formula, space group, method, atomic volume [Å3/atom], measured
Ra2BaIrO6, C2/m, DFT-r2SCAN, 17.4, -
VCrO4, Pmn2_1, r2SCAN+U, 9.9, VCrO4 (Cmcm): volume = 11.38 Å³/atom (diffraction)
Cr2Ni2Se5, P6_3/mmc, r2SCAN+rVV10, 18.2, -
Sn2HgFe, P1, DFT-r2SCAN, 27.4, -
GaFe3O6, C2/m, r2SCAN+U, 10.9, -
WMn6O12, R-3, DFT-HSE06, 10.3, -
Cd2Hg, I4/mmm, DFT-r2SCAN, 22.8, -
Ti2Te3, R-3c, r2SCAN+rVV10, 25.8, -
SnMg2PBr3, P-3m1, r2SCAN+rVV10, 25.1, -
GaTi6Ge, Fm-3m, DFT-r2SCAN, 16.1, -
Ga2Pt2Te5, P3m1, r2SCAN+rVV10, 26.2, -
Fe3WNbHf, R3m, DFT-r2SCAN, 14.9, -